First-principles data

cubic Ag9Mg3Gd4 in Pm-3m, cubic
functional: GGA-PBE
V/N: 21.9 Å^3/atom

CsMnVSe3 in Cmcm
functional: r2SCAN+rVV10
V/N: 26.2 Å^3/atom

rhombohedral Ti5B2C4 in R-3m, rhombohedral
functional: GGA-PBE
V/N: 9.8 Å^3/atom

cubic CsB3Br3 in Fm-3m, cubic
functional: GGA-PBE
V/N: 30.8 Å^3/atom

hexagonal VRbI3 in P63/mmc, hexagonal
functional: r2SCAN+rVV10
V/N: 36.9 Å^3/atom
observed: VRbI3 (P63cm): volume = 37.76 Å³/atom (diffraction)

orthorhombic MnBaO2 in Cmcm, orthorhombic
functional: r2SCAN+rVV10
V/N: 15.4 Å^3/atom

orthorhombic TaCsTe3 in Ima2, orthorhombic
functional: r²SCAN
V/N: 39.0 Å^3/atom

trigonal HfP2S2 in P-3m1, trigonal
functional: r2SCAN+rVV10
V/N: 21.7 Å^3/atom

tetragonal Ni2ErGe2 in I4/mmm, tetragonal
functional: GGA-PBE
V/N: 16.1 Å^3/atom

shandite-type Pb2Rh3Se2
functional: r²SCAN
V/N: 20.1 Å^3/atom

rhombohedral VLi8O6 in R-3, rhombohedral
functional: r²SCAN
V/N: 8.1 Å^3/atom

orthorhombic CoTiAs in Pnma, orthorhombic
functional: r2SCAN+rVV10
V/N: 13.2 Å^3/atom